According to r²SCAN, Gd2Au3Bi3 in Imm2, no. 44 has a volume of 29.3 Å³/atom.

According to r²SCAN, Hg2Mn2OF6 in Fd-3m, no. 227 has a volume of 13.9 Å³/atom.

According to PBE, Gd2MnTiO6 in P21/c has a volume of 12.1 Å³/atom.

At the PBE0 level, RbKMgF4 in R3m, no. 160 shows a volume of 20.2 Å³/atom.

According to HSEsol, Ba(IO3)2 in Pa-3, no. 205 has a volume of 22.6 Å³/atom.

According to r²SCAN, Li3AgB2 in P3m1, no. 156 has a volume of 13.3 Å³/atom.

According to PBE, K2BaMnS4 in I-42m, no. 121 has a volume of 28.1 Å³/atom.

According to PBEsol, LaHf4Zn8 in P6/mmm has a volume of 17.4 Å³/atom.

At the r2SCAN+rVV10 level, Ca3N2 in Ia-3, no. 206 shows a volume of 18.4 Å³/atom.

Measurements on SrTiO3 (Pm-3m) find a volume of 11.91 Å³/atom (diffraction). At the PBE level, SrTiO3 in Imma shows a volume of 12.2 Å³/atom.

At the r²SCAN level, Rb8Fe2Au7As2 in I4/mmm shows a volume of 31.2 Å³/atom.

At the PBE level, Cs5KS2 in I4/mcm shows a volume of 65.1 Å³/atom.

At the r²SCAN level, Ba3CoFeO7 in I4mm, no. 107 shows a volume of 13.8 Å³/atom.

According to r²SCAN, MoCoBe in Cmcm, no. 63 has a volume of 11.2 Å³/atom.

According to r²SCAN, Ag3CrO4F in P-43m, no. 215 has a volume of 14.2 Å³/atom.

According to r²SCAN, GdGa3 in P63/mmc, no. 194 has a volume of 19.5 Å³/atom.

According to r2SCAN+U, CaYMoO4 in Imma, no. 74 has a volume of 14.6 Å³/atom.

At the r2SCAN+rVV10 level, Hg3GeO2F6 in P-3m1, no. 164 shows a volume of 16.0 Å³/atom.

According to r2SCAN+rVV10, CaSiP2 in Fdd2, no. 43 has a volume of 21.6 Å³/atom.

According to r²SCAN, WReFe2B2 in Pmn21, no. 31 has a volume of 10.4 Å³/atom.

According to r²SCAN, Th2Co9Ni8 in C2/m has a volume of 12.8 Å³/atom.

According to r²SCAN, LiGdGa in P-62m, no. 189 has a volume of 21.9 Å³/atom.

At the PBE level, TaOs2B in Pnma, no. 62 shows a volume of 13.0 Å³/atom.

At the HSE06 level, Na2CdSe2 in I-42d, no. 122 shows a volume of 26.3 Å³/atom.

According to r²SCAN, Mg3Zr2F14 in C2/m has a volume of 17.5 Å³/atom.

At the r2SCAN+U level, CsK2Fe3F12 in Pmma shows a volume of 15.6 Å³/atom.

At the r²SCAN level, Eu2RuH6 in Fm-3m shows a volume of 11.6 Å³/atom.

According to r²SCAN, Y2Ni3Si6 in Cmmm, no. 65 has a volume of 15.2 Å³/atom.

According to r2SCAN+U, BaCrReO6 in F-43m has a volume of 12.9 Å³/atom.

According to r²SCAN, MnPd3N in Pm-3m, no. 221 has a volume of 14.0 Å³/atom.

Experiment gives LiYO2 (P21/c) a volume of 12.87 Å³/atom (diffraction). According to r2SCAN+rVV10, tetragonal LiYO2 in I41/amd has a volume of 12.6 Å³/atom.

At the r²SCAN level, VCoOsZn in P4/nmm, no. 129 shows a volume of 12.6 Å³/atom.